Simulation summary

When SrZnYTaO6 [F-43m] is calculated with SevenNet-0 (machine-learned potential), the lowest Γ-point phonon frequency excluding acoustic modes (imaginary reported as negative) is -280.5 cm⁻¹. We ran r²SCAN on rokühnite (H₄FeO₂Cl₂) (+3% uniaxial strain along [001], other dimensions held) and found that its net magnetic moment μ is 0.4 μ_B/atom. In the lab, unstrained H4FeO2Cl2 (C2/m) shows a saturation moment per atom of 0.4722 μB (in a saturating field, 4 K, static-field magnetization). We ran PBEsol on Sr₅CaAl₄ [P4/mmm] and found that its D(E) averaged from about 0.2 eV below to about 0.2 eV above EF is 0.750 states/eV per atom. We ran B1WC on HgCdSe₂ [P3m1] and found that its computed Eg is 0.4 eV. We ran PBEsol on Be₄ZnS₅ [I-4m2] and found that its formation energy from the elements is -1.0 eV/atom. We ran SevenNet-l3i5 (machine-learned potential) on ZrIrAl [P-62m] and found that its formation energy from the elements is -0.9 eV/atom. We ran r²SCAN on GdS₂ [P2₁/c] (remark: doubtful: it includes the strain energy of another functional's geometry) and found that its formation energy from the elements is -2.0 eV/atom. We ran PBEsol on Y4LaSb5 [I4/m] and found that its cell volume per atom is 30 A^3/atom. We ran LDA on TiTe₂ [P6₃mc] (remark: doubtful: it includes the strain energy of another functional's geometry) and found that its formation energy from the elements is -0.7 eV/atom. As measured, TiTe2 (P-3m1) has a formation enthalpy of -50.9 kcal/mol. When 2H-LiTaS₂ (-0.5% uniaxial strain along [1-100]) is calculated with r²SCAN, the unit-cell parameter a is 3.336 angstrom, the c-axis lattice parameter is 12.91 angstrom, the density is 6.705 g/cm³, the mean nearest-neighbor separation is 2.500 angstrom, the min. S–1NN distance is 2.488 angstrom and the longest S bond length in the first coordination shell is 2.542 angstrom. When Lu₄CuIn₃ [P4/mmm] (+2.4% biaxial strain in the (001) plane, other dimensions held) is calculated with r²SCAN, the mean nearest-neighbor separation is 3.147 angstrom, the min. Cu–1NN distance is 2.964 angstrom and the longest Cu bond length in the first coordination shell is 2.964 angstrom. When BiGaO₂S [P4mm] is calculated with r²SCAN, the C13 is 62.26 GPa, the C33 is 142.2 GPa, the C44 is 31.74 GPa, the ν_VRH is 0.312, the polycrystalline P-wave velocity is 4.935 km s⁻¹ and the transverse sound velocity vt of the polycrystalline aggregate is 2.579 km s⁻¹.